Computed values

| compound | space group | system | theory | result | experiment |
|---|---|---|---|---|---|
| Mg2B2O5 | P-1 | N_O defect (site 1 of 5), 5% N doping | r2SCAN | total spin moment per cell 1 Bohr magnetons; maximum atom-resolved spin moment 0.588 Bohr magnetons | - |
| CoNi2PdGe2Si2 | Pm | - | SevenNet-0 (machine-learned potential) | shear modulus (VRH average) 33.24 GPa; E_VRH 92.26 GPa; maximum zone-centre phonon frequency ω_max of the modelled cell 358.4 cm^-1; E_mix (ref. CoNi3Ge2Si2 and CoPd3Ge2Si2, both Pm) 14.19 meV/atom | - |
| CoCu2 | Fm-3m | (311) surface, 6.6 Å film | MACE-MPA-0 (machine-learned potential) | surface energy -0.38 J/m² | - |
| In3NAs2 | I-4m2 | (100) surface, 6.1 Å film | PBEsol | workfunction 4.64 eV | - |
| cubic Li3Sb | - | - | MACE-MPA-0 (machine-learned potential) | atomic volume 17.6 Å³/atom | volume = 17.75 Å³/atom (diffraction) |
| Ta2ZnS4 | P-3m1 | 2D sheet, thickness 1 layer | LDA | electron affinity χ 5.51 eV | - |
| Na2AgCuO4 | Pm | V_Ag (q = 0) defect, (100) biaxial strain ε = +0.5% (indexed on the ordered crystal's axes), 32 atoms per cell | PBE | total spin moment per cell 2.931 Bohr magnetons; maximum atom-resolved spin moment 0.484 Bohr magnetons | - |
| HfMoN2O2 | C2/m | - | r2SCAN | lattice parameter a 12.95 Å; unit-cell parameter b 3.915 Å; c lattice constant 6.834 Å; theoretical density 6.703 g/cm^3; avg. NN distance r_NN 1.910 Å; cell angle beta (conventional cell) 107.0 deg | - |